Q: What does HSE give for HgBr2 in P3m1?
A: The calculated E_gap is 2.4 eV.
In experiments on HgBr2 (Cmc21), the band gap is 3.3 eV.